Simulation summary

| Crystal | Symmetry | Theory | V/N [Å3/atom] | lab value |
|---|---|---|---|---|
| HoFe6Sn6 | Immm | r²SCAN | 17.4 | volume 17.12 Å³/atom (diffraction) |
| La2ScRh4Ga3 | P-4m2 | r²SCAN | 19.4 | - |
| monoclinic K<sub>2</sub>CeU<sub>2</sub>Se<sub>6</sub> | C2/m, no. 12 | r2SCAN+rVV10 | 32.8 | - |
| Sr2Ta2O7 | C2/m | r²SCAN | 17.8 | Sr2Ta2O7 (Cmc21): volume 13.84 Å³/atom (diffraction) |
| Ba2SrCu2HgO6 | P4/mmm | r²SCAN | 16.5 | - |
| monoclinic Ba<sub>2</sub>SrNbO<sub>6</sub> | P2<sub>1</sub>/c, no. 14 | r²SCAN | 16.4 | - |
| tetragonal Ca<sub>2</sub>AgZn | P4/mmm, no. 123 | r²SCAN | 24.7 | - |
| orthorhombic SrAg<sub>6</sub>Zn<sub>6</sub> | Immm, no. 71 | r²SCAN | 17.2 | - |
| monoclinic KLaRhO<sub>3</sub> | C2/m, no. 12 | r²SCAN | 16.0 | - |
| rhombohedral K<sub>4</sub>CeAc<sub>3</sub>S<sub>8</sub> | R-3m, no. 166 | r2SCAN+rVV10 | 30.0 | - |
| monoclinic Tl<sub>2</sub>Ag<sub>2</sub>NpS<sub>4</sub> | C2/m, no. 12 | r²SCAN | 24.5 | - |
| Sc5Sn4 | P63/mcm | r²SCAN | 23.1 | - |
| orthorhombic Mg<sub>2</sub>GaO<sub>2</sub>(BO<sub>3</sub>) | Pbam, no. 55 | r²SCAN | 9.3 | - |
| hexagonal LuRu<sub>3</sub>B<sub>2</sub> | P6/mmm, no. 191 | r²SCAN | 12.8 | volume 12.88 Å³/atom (diffraction) |
| monoclinic Hg<sub>2</sub>AsCl<sub>2</sub> | C2/m, no. 12 | r2SCAN+rVV10 | 25.3 | - |
| hexagonal SrIrGa | P-6m2, no. 187 | r²SCAN | 23.7 | - |
| orthorhombic Ba<sub>8</sub>RhPd<sub>2</sub>Pt | Cmmm, no. 65 | r²SCAN | 43.6 | - |
| tetragonal Nb<sub>5</sub>SnB<sub>2</sub> | I4/mcm, no. 140 | r²SCAN | 15.4 | - |
| monoclinic MoAs<sub>4</sub> | C2/c, no. 15 | r²SCAN | 19.8 | - |
| orthorhombic Ag<sub>2</sub>CrO<sub>4</sub> | - | r²SCAN | 13.7 | volume 13.99 Å³/atom (diffraction) |
| hexagonal Ca<sub>3</sub>Pd<sub>2</sub>In<sub>3</sub>Ge | P-62m, no. 189 | r²SCAN | 23.1 | - |
| tetragonal Mg<sub>2</sub>PdIn<sub>8</sub> | P4/mmm, no. 123 | r²SCAN | 23.5 | - |
| trigonal YAgCdCl<sub>6</sub> | P-31c, no. 163 | r2SCAN+rVV10 | 25.4 | - |
| TiCoPt6 | P4/mmm | r²SCAN | 14.8 | - |
| cubic MnCoPtGa | F-43m, no. 216 | r²SCAN | 13.4 | - |
| monoclinic AmTi<sub>2</sub>O<sub>6</sub> | C2/m, no. 12 | r²SCAN | 12.2 | - |
| CaRhIr2B2 | Cmmm | r²SCAN | 13.2 | - |
| trigonal Pd<sub>4</sub>Cu<sub>2</sub>Zn<sub>3</sub> | P-3m1, no. 164 | r²SCAN | 13.6 | - |
| orthorhombic CaRhAs<sub>2</sub> | Cmcm, no. 63 | r²SCAN | 20.0 | - |
| orthorhombic BaGdAgSeS<sub>2</sub> | Cmcm, no. 63 | r2SCAN+rVV10 | 25.5 | - |
| fresnoite-type Na<sub>2</sub>VO(P<sub>2</sub>O<sub>7</sub>) | - | r2SCAN+U | 12.8 | Na2VO(P2O7) (P21/c): volume 12.26 Å³/atom (diffraction) |
| Ca2ZnIn2 | Amm2 | r²SCAN | 25.8 | - |